Simulation summary

α-cristobalite silica [P4₁2₁2, tetragonal] was studied in HSE06@PBE, where its calculated lowest direct band-gap energy E_dir equals 7.373 eV. In the lab, SiO2 (P42/mnm) shows an optical gap of 8.75 eV (single crystal, 290 K, optical absorption threshold).
Within PBE, Ga3N2As [P3m1] is found to have a crystal density of 5.643 g/cc, a mean nearest-neighbour distance of 2.051 Å, a lattice constant a of 3.471 Å, a cell length c of 8.804 Å and a Ga-site bond distance averaged over the first neighbor shell of 2.055 Å.
Within PBE, PtCu3 [Pm-3m] (at 2.5 GPa) is found to have a direction-averaged Drude plasma frequency of 6.556 eV and a product of resistivity and electron mean free path, averaged over directions of 8.924 10⁻¹⁶ Ω m².
Within HSE06@PBE, indium niobate [Cmmm, orthorhombic] (at the lattice parameters of BiNbO₄) is found to have a calculated lowest direct band-gap energy E_dir of 3.483 eV.